[DFT (LDA)] ordered Hf0.5Zr0.5NI, freestanding sheet: computed minimum direct band gap = 1.845 eV
[hybrid DFT (HSE06)] tetragonal YOI (yttrium oxide iodide) (P4/nmm): computed minimum direct band gap = 4.578 eV
[HSE06@PBE] WSTe (R3m), at 2 GPa: computed minimum direct band gap = 2.251 eV
[GW (G0W0@PBE)] tetragonal BaTiO3 (P4mm), -0.5% uniaxial strain along [100]: computed minimum direct band gap = 3.730 eV; vs measured: unstrained BaTiO3 (P4mm): smallest direct gap 3.05 eV (298 K, optical absorption)
[HSE06@PBE] tetragonal AlPO4 (aluminium orthophosphate) (I-4), +2.4% uniaxial strain along [110], other dimensions held: computed minimum direct band gap = 7.468 eV
[HSE06@PBE] tetragonal ordered Cd0.5Zn0.5S (P-4m2): computed minimum direct band gap = 2.643 eV
[DFT (PBEsol)] orthorhombic SrTiO3 (strontium titanium trioxide) (Imma), -2.4% biaxial strain in the (001) plane: computed minimum direct band gap = 1.945 eV; vs measured: unstrained SrTiO3 (Pm-3m): smallest direct gap 3.85 eV (spectroscopic ellipsometry at room temperature)
[GW (G0W0@PBE)] antiperovskite trisodium oxybromide: computed minimum direct band gap = 3.262 eV